First-principles data

ordered NbCoSi0.5Ge0.5 [P-4m2, #115], -2.4% axial strain in the [001] direction by PBEsol => electron band mass 0.20 m_e
Kr [P6_3/mmc, #194], +2% axial strain in the [1-100] direction by SevenNet-0+D3(BJ) (machine-learned potential) => mean atomic volume 52.4 A^3/atom
Co3Fe2Ge [C2/m, #12] by HSE06 => density of states N(E) averaged over approximately EF ± 0.2 eV 0.308 states/eV per atom, spin polarization P close to the Fermi level -27.88 %, largest on-site spin moment 3.208 μ_B
Cu2GeSTe2 [Imm2, #44], applied [100]–[010] shear of +2.25% by MS-PBEl => theoretical energy band gap 0.00 eV
Cu3SbTe4 [Fmm2, #42], atomic ordering with I-42m symmetry by r2SCAN => density of states N(E) averaged over approximately EF ± 0.4 eV 0.357 states/eV per atom
Cu4As6N12O [I-43m], at 6 GPa by HSE06 => theoretical energy band gap 0.00 eV
Ni2B [P6_3/mmc, #194] by r2SCAN => mean atomic volume 9.1 A^3/atom; vs expt.: Ni2B (I4/mcm): volume 8.82 Å³/atom (diffraction)
Pd2LaBaP2 [P-3m1, #164], (0001) in-plane biaxial strain of -2.4% by HSE06 => density of states N(E) averaged over approximately EF ± 0.2 eV 0.177 states/eV per atom